Simulation summary

r²SCAN+rVV10 gives ZnTi2O10As2 (P21/c) an energy separation to the next conduction band at the CBM of 0.25 eV, a smallest energy separation to the next band among states near the valence band maximum of 0.00 eV, a hole effective mass in the lightest direction of 2.14 m₀, a maximum eigenvalue of the hole effective-mass tensor of 8.96 m₀, a depth of the highest opposite-spin valence state below the valence band maximum of 0.00 eV and a splitting between the top two valence bands at the VBM of 0.23 eV.
an estimate of Ce³⁺'s light (PBEsol ΔSCF and a learned potential's force constants) gives monticellite (calcium magnesium orthosilicate) a Ce(III) luminescence Stokes shift (est.) of 0.24 eV and an estimated FWHM of each of the two Ce³⁺ emission bands at 300 K of 212 meV.
r²SCAN+rVV10 gives CsNb8Si2Te8 (P4/m) a shear modulus μ of 17 GPa and an elastic modulus (E) of 43 GPa.
r²SCAN, against HSE06's band edges gives N on O's site in NaPtRhO4 (Pnma) an acceptor transition level of the dopant relative to the valence-band maximum of 0.45 eV and an energy separation between the deepest defect level and the nearest band edge of 0.45 eV.
DFT-r2SCAN predicts that Ag3Fe2B (P21/m) has a formation energy of 0.05 eV atom⁻¹.
DFT-HSE06 predicts that Li2Sr3O8 (C2/m) has a theoretical direct band gap of 5.04 eV, a theoretical band-gap energy (incl. SOC) of 5.03 eV, a ρ of 4.11 g/cm3 and an E_compound − E_competing phases of 49 meV per atom.
r²SCAN+rVV10 gives Mg4Ge2Te3 (P63/mmc) a bulk modulus of 55 GPa.
DFT-r2SCAN gives Ag2BeSnS4 (I-42m) a V/N of 21.1 Å³ per atom.
r²SCAN+rVV10, against HSE06's band edges predicts that As substituting for Se in Be3CdSe4 (I-42m) has an E_A − E_V of 1.19 eV, an energy separation between the deepest defect level and the nearest band edge of 1.19 eV, an acceptor-related emission peak energy of 1.96 eV and a classical capture barrier of 2.54 eV.
DFT-HSE06 gives Bi2TlRbSe4 (R-3m) a theoretical direct band gap of 0.97 eV.
DFT-r2SCAN gives Ga(NH2)F2 (Cc) a theoretical band gap of 5.00 eV.
DD-RSH-CAM with spin-orbit coupling predicts that Ca3GeO5 (P4/ncc) has a theoretical band gap of 6.67 eV.
DFT-r2SCAN gives BaHfP2 (R-3m) a shear modulus μ of 49 GPa and an elastic modulus (E) of 120 GPa.
DFT-HSE06 gives GaVO4 (P-1) a V/N of 12.6 Å³ per atom.
r²SCAN+rVV10 predicts that Bi5La3O8I4Cl4 (Cmm2) has a formation energy of -2.05 eV atom⁻¹.
DFT-r2SCAN gives GdK2Br5 (Pnma) a shear modulus μ of 11 GPa and an elastic modulus (E) of 27 GPa.